At the N12 level, Cs3AuBr2 in I4/mmm, #139 (constrained to the Cs3AuI2 lattice) (remark: without LO-TO splitting) shows a highest Γ-point phonon frequency of 61 1/cm.
At the HSE06+D3 level, BTe in Fmm2 shows a calculated minimum vertical band gap of 3.165 eV.
At the MGGAC level, HfNbC2 in R-3m, #166 (+1% (11-20) biaxial strain) shows an average Fermi velocity of 6.680 10⁵ m/s.
According to r2SCAN+rVV10, ZnIn2SnO6 in R3, #146 (+2.4% axial strain along [0001] at fixed cross-section) has an E_strain of 4.686 meV per atom and a σ (uniaxial, tension positive) of 5.171 GPa.
According to HSE06+D3, SiH3Br in Cmc2_1, #36 (at 4 GPa) has a calculated bandgap energy of 5.5 eV.
At the DFT-PBEsol level, LuCo4Ga in F-43m, #216 (remark: without LO-TO splitting) shows a highest Γ-point phonon frequency of 345 1/cm.
At the DFT-r2SCAN level, Mg2Cd3STe4 in R3m shows an enthalpy of formation of -0.8 eV atom⁻¹.
At the DFT-PBEsol level, Ce2TeH4 in R-3m, #166 shows a lowest q = 0 optical phonon frequency ν_opt (minus sign if imaginary) of 82.19 1/cm.
At the MACE-MPA-0 (machine-learned potential) level, MgRh3B in Amm2, #38 shows a lowest q = 0 optical phonon frequency ν_opt (minus sign if imaginary) of 86.92 1/cm.
At the DFT-HSE06 level, YZrZn6 in P-6m2 (remark: doubtful: it includes the strain energy of another functional's geometry) shows an enthalpy of formation of -0.3 eV atom⁻¹.
At the DFT-PBEsol level, Ti3MoRu2 in P4/mmm shows an elastic stiffness constant C33 of 368.4 GPa, an elastic stiffness constant C44 of 79.07 GPa, a directionally averaged bare plasma frequency of 5.570 eV, a bare in-plane plasma frequency ωp,ab of 5.886 eV, a free-carrier plasma energy in the c direction of 4.876 eV and a ρ0λ averaged over transport directions of 9.080 10⁻¹⁶ Ω m².
According to RS-DDH, hexagonal Mg3BN3 (-0.5% (11-20) biaxial strain) has a calculated minimum vertical band gap of 3.177 eV.
According to WC, Re2CoAl3 in P4/mmm, #123 has a density of electronic states g(E) within roughly 0.2 eV on either side of the Fermi level of 0.789 states/eV per atom.
At the optB88-vdW level, famatinite (Cu3SbS4) (+2.4% (100) biaxial strain) shows a lowest q = 0 optical phonon frequency ν_opt (minus sign if imaginary) of 64.93 1/cm.
According to N12, Rb2IBrF2 in Cmcm, #63 has a θD^el of 135.2 K.
In the lab, Ta2Co (I4/mcm) shows a volume of 15.49 Å³/atom (diffraction). According to DFT-HSE06, Ta2Co in I4/mcm, #140 has a volume per atom of 15 Å3/atom.
According to DFT-r2SCAN, ordered Hf0.75Zr0.25Ta0.5Nb0.5Ge in C2, #5 has an enthalpy of formation of -0.7 eV atom⁻¹.
According to r2SCAN+SOC, MoTiSiGe3 in C2, #5 (-1.5% (010) biaxial strain) has a density of electronic states g(E) within roughly 0.2 eV on either side of the Fermi level of 0.327 states/eV per atom and an average in-plane normal stress (+ tensile, − compressive) of -5.579 GPa.
At the optB88-vdW level, Cu3Ni3Sn2 in Fmmm, #69 (+1.5% (100) biaxial strain) shows a density of electronic states g(E) within roughly 0.2 eV on either side of the Fermi level of 0.553 states/eV per atom.
At the DFT-PBEsol level, Ba2AgAuSb2 in Pc (+0.5% uniaxial strain along [100]) shows a lowest q = 0 optical phonon frequency ν_opt (minus sign if imaginary) of 43.39 1/cm.
At the DFT-r2SCAN level, TiNbGe in Ima2, #46 shows an enthalpy of formation of -0.6 eV atom⁻¹.
As measured, unstrained PtMn (P4/mmm) has a band gap of 0 eV (metallic, no gap). At the GW (G0W0 from PBE) level, PtMn in Pm-3m, #221 (constrained to the NiMn lattice) shows a calculated bandgap energy of 0.0 eV.
According to DFT-PBEsol, GaAl2N3 in I-4m2, #119 (-3% (001) biaxial strain) has a lattice constant a of 3.034 Å, a c-axis length of 13.63 Å, a volumetric mass density of 4.386 g/cm^3, an average nearest-neighbor distance of 1.886 Å, a distance from gallium to the closest atom in its first coordination shell of 1.927 Å and a longest Ga–neighbour distance in the first coordination sphere of 1.927 Å.
According to optB88-vdW, KSnFI2 in P21/m (remark: without LO-TO splitting) has a highest Γ-point phonon frequency of 371 1/cm.